Calculated properties

GLLB-SC run on rhombohedral ordered Mg₀.₅Zn₀.₅Se (space group R3m) finished: CBM effective mass = 0.17 m_e
MACE-MPA-0 (machine-learned potential) run on orthorhombic BaZrNi₈Sn₂ (space group Cmmm), uniaxial strain ε = -0.75% along [100] finished: E_strain = 0.325 meV per atom, uniaxial stress σ (positive in tension) = -0.880 GPa
GGA-PBE run on tetragonal Mn₄H₅ (space group P4̄2m), fixed Ti₄H₅ cell finished: magnetic moment = 1.46 Bohr magnetons per atom
GGA-PBE run on monoclinic MgCu₂SnSe₄ (space group C2/m) finished: avg. NN distance at the Cu site (6 neighbors) = 2.708 Å
GLLB-SC run on Ga2PAs (space group P3m1) finished: mh* (harmonic average over directions) = 0.192 m_e
r2SCAN meta-GGA run on H-phase Ti₂AlN, +1% equibiaxial strain in (101̄0), other strain components zero finished: calculated bandgap energy = 0.00 eV [expt.: unstrained Ti2AlN (MAX phase, P63/mmc): band gap 0 eV (a metal, no gap)]
r2SCAN meta-GGA run on YSc2AlN4 (space group Cm), +1.5% biaxial strain in the (100) plane finished: volume per atom = 11.9 A^3/atom
PBE+D3(BJ) run on trigonal ordered Ta₀.₅Nb₀.₅SSe (space group P3m1) finished: volume per atom = 20.0 A^3/atom
HSE06 hybrid DFT run on hexagonal Sn₃As₄ (space group P6₃/m) finished: calculated bandgap energy = 0.00 eV
PET-OMAD-S (machine-learned potential) run on orthorhombic CsYCdSe₃ (space group Cmcm), ε_biax = +1% in the (010) plane finished: E_strain = 1.300 meV per atom, average in-plane stress (tensile positive) = 0.671 GPa
GGA-PBE run on Mg2HfZrO6 (space group P4/mmm) (remark: doubtful) finished: mh* (harmonic average over directions) = 1.606 m_e
r2SCAN meta-GGA run on CoNiCuAl3 (space group Cmcm), at 3 GPa finished: DOS near EF (about ±0.4 eV) = 0.459 states/eV per atom
r2SCAN meta-GGA run on monoclinic ordered Ge₀.₇₅Si₀.₂₅O₂ (space group C2/m), uniaxial strain ε = -2.4% along [001] finished: d_max from Ge to its first coordination shell = 1.901 Å, average transverse strain = 0.751 %
PET-OMat-S (machine-learned potential) run on hexagonal ordered W₀.₅Mo₀.₅PI (space group P6̄m2) (remark: doubtful: it includes the strain energy of another functional's geometry) finished: heat of formation = 0.35 eV/atom
GGA-PBEsol run on tetragonal ordered Mg₀.₅Cd₀.₂₅Zn₀.₂₅O (space group P4/mmm) finished: volume per atom = 10.6 A^3/atom
GGA-PBE run on tetragonal Nb₂CN (space group I4/mmm) finished: heat of formation = -0.81 eV/atom
MACE-MPA-0 (machine-learned potential) run on tetragonal InTlSe₂ (space group I4/mcm) finished: volume per atom = 29.2 A^3/atom [expt.: volume 27.77 Å³/atom (diffraction)]
GGA-PBEsol run on rhombohedral Ru₃NiSi₄ (space group R3) finished: heat of formation = -0.65 eV/atom
mBJ run on Ag3SbO3 (space group R3c) finished: calculated bandgap energy = 2.63 eV
GGA-PBE run on HfNi2Si2 (space group I4/mmm), at 6 GPa finished: volumetric change = -3.153 %
r²SCAN+rVV10 run on trigonal HfSSe (space group P3m1) finished: volume per atom = 23.7 A^3/atom
vdW-DF run on GeWSe4 (space group P2/m) finished: heat of formation = -0.22 eV/atom
GW (G0W0@PBEsol) run on Ge2CO2 (space group I-4m2) finished: calculated bandgap energy = 2.84 eV
HSE06 hybrid DFT run on trigonal CuI (cuprous iodide) (space group P3̄m1) finished: calculated bandgap energy = 2.94 eV [expt.: CuI (γ, F-43m): band gap 3.1 eV (direct)]
GGA-PBEsol run on PbSb2O6-type SrSb2O6 (space group P-31m) finished: mh* (harmonic average over directions) = 3.602 m_e
r2SCAN meta-GGA run on Ti3WIrCu5 (space group Amm2), at 8 GPa finished: volume per atom = 13.2 A^3/atom
optB88-vdW run on monoclinic PtNiGeSi (space group P2₁/m), shear strain of +6.75% between the [001] and [010] directions finished: DOS near EF (about ±0.2 eV) = 0.372 states/eV per atom
DFT-LDA run on monoclinic Nb₄MnC₂S₄ (space group P2/m), uniaxial strain ε = +3% along [100] finished: DOS near EF (about ±0.4 eV) = 0.470 states/eV per atom, electron spin polarization in an energy window around EF = -14.58 %, maximum atom-resolved spin moment = 1.500 μB
GGA-PBEsol run on cubic Ti₃CrN (space group Pm3̄m), pressure: 1.5 GPa finished: calculated bandgap energy = 0.00 eV
GGA-PBE run on NbS₂ (niobium(IV) sulfide), nanosheet, uniaxial strain of -3% in the sheet plane, transverse to the shortest primitive vector finished: DOS near EF (about ±0.2 eV) = 0.844 states/eV per atom, E_strain = 7.724 meV per atom, uniaxial stress (tension positive) = -2.607 N/m
GGA-PBEsol run on monoclinic ordered In₀.₁₂₅Ga₀.₇₅Al₀.₁₂₅N (space group Cm) finished: CBM effective mass = 0.17 m_e
GGA-PBE run on ZrSiC2 (space group Cm) finished: volume per atom = 12.3 A^3/atom